According to optB88-vdW, Ti$_2$CS MAX phase has a longitudinal sound speed of 8.81 km/s, a v$_T$ of 5.37 km/s and a Θ$_D$ of 758 K. In the lab, Ti2CS (P63/mmc) shows a longitudinal speed of sound of 8180 m/s (polycrystal), a transverse speed of sound of 5248 m/s (polycrystal) and a Debye temperature of 765 K (hexagonal 211 MAX phase, ceramic, calorimetric, specific heat).
According to GGA-PBE, orthorhombic Ir$_2$S$_3$ (Pbcn) has a volume per atom of 16.0 Å³/atom.
At the r2SCAN0 level, tetragonal Li$_2$EuGeS$_4$ (I$\bar{4}$2m) shows a volume per atom of 20.6 Å³/atom.
At the RPBE level, LaAu (Pnma) shows a volume per atom of 28.8 Å³/atom.
At the optB86b-vdW level, corundum-type Mg$_4$Ta$_2$O$_9$ shows an E$_f$ of -3.02 eV atom⁻¹.
At the PBE0 level, alpha-GeS shows a calculated minimum vertical gap between the valence and conduction bands of 2.36 eV. When it is measured, the smallest direct gap is 1.59 eV (single crystal, 295 K, photoreflectance).
According to GGA-PBE, gamma-CsPbI3 (Pnma) has a lattice parameter a of 9.116 Å, a unit cell dimension b of 12.643 Å and a unit-cell parameter c of 8.732 Å. Measurements on CsPbI3 (Pnma) find a = 8.864, b = 12.484, c = 8.578 Å (295 K, diffraction, on the paper's own axes).
According to PBE+D3, B19 TiPt has a lattice parameter a of 4.574 Å, a unit cell dimension b of 2.740 Å and a unit-cell parameter c of 4.815 Å. In experiments on it, a = 4.592, b = 2.761, c = 4.838 Å (powder, on the paper's own axes).
According to rev-vdW-DF2, α-CoI2 (P-3m1) has a spin magnetic moment of Co of 1.16 μ_B.
At the r2SCAN+rVV10, corrected for spin-orbit coupling level, orthorhombic SbO$_2$ (Pna2$_1$) shows a calculated minimum vertical gap between the valence and conduction bands of 2.68 eV. Experimentally, it has a band gap of 3.26 eV (powder, UV-vis absorption at room temperature).
According to r²SCAN, tetragonal BaTiO$_3$ (P4mm) has an E$_f$ of -3.37 eV atom⁻¹. When BaTiO3 (P4mm) is measured, the formation enthalpy is -1660 kJ/mol (298 K, Barin's thermochemical tables).
At the rVV10 level, Na2ZnGe2Se6 (I4/mcm) shows a lattice parameter a of 7.844 Å and a unit-cell parameter c of 19.091 Å. When it is measured, a = 7.757, c = 18.734 Å (293 K, diffraction).
At the BLYP level, tetragonal SrWO$_4$ (remark: without LO-TO splitting) shows an ω$_{max}$(Γ) of 883 cm⁻¹. Experimentally, it has a highest zone-centre phonon of 921 cm⁻¹ (room-temperature Raman scattering).
According to HSE06+D3, BaMgF4 (Cmc21) has an E$_f$ of -3.94 eV atom⁻¹.
At the revPBE+D3 level, cubic Eu$_3$Fe$_5$O$_{12}$ (Ia$\bar{3}$d) shows a volume per atom of 12.2 Å³/atom. As measured, it has a volume of 12.20 Å³/atom (diffraction).
According to r2SCANh, trigonal Ba$_3$NiTa$_2$O$_9$ (P$\bar{3}$m1) has a calculated minimum vertical gap between the valence and conduction bands of 4.78 eV.
At the vdW-DF3-opt2 level, omeiite (OsAs$_2$) (Pnnm) shows a lattice parameter a of 5.449 Å, a unit cell dimension b of 6.227 Å and a unit-cell parameter c of 3.036 Å. In the lab, it shows a = 5.406, b = 6.175, c = 2.994 Å (298 K, diffraction, on the paper's own axes).
According to r2SCAN0, KCN (Pmmn) has a bulk modulus B of 18 GPa. When KCN (NaCl type, Fm-3m) is measured, the bulk modulus is 14.3 GPa.
According to revPBE, L21 Fe$_2$MnSi has an E$_f$ of -0.31 eV atom⁻¹.
At the r2SCAN+D3 level, monoclinic ZrCl$_4$ (P2/c) shows a lattice parameter a of 6.340 Å, a unit cell dimension b of 7.387 Å, a unit-cell parameter c of 6.233 Å and a β angle of 109.02 °. Experimentally, it has a = 6.361, b = 7.407, c = 6.256 Å (X-ray diffraction, on the paper's own axes).
According to r²SCAN, cubic Rb$_2$TeI$_6$ has a volume per atom of 45.4 Å³/atom.
According to AM05, tetragonal Pt$_2$Si has a volume per atom of 15.2 Å³/atom. Experiment gives it a volume of 15.49 Å³/atom (diffraction).
At the GLLB-SC level, beta-K2SO4-type Ba$_2$SiO$_4$ (on the r2SCAN structure) shows a calculated VBM–CBM gap of 8.66 eV.
At the BEEF-vdW level, cubic Au (Fm$\bar{3}$m) shows an elastic stiffness coefficient c$_{33}$ of 128 GPa, an elastic stiffness coefficient c$_{44}$ of 25.0 GPa and an elastic stiffness coefficient c$_{66}$ of 25.0 GPa. Measurements on it find a C44 of 43.6 GPa (fcc, single crystal).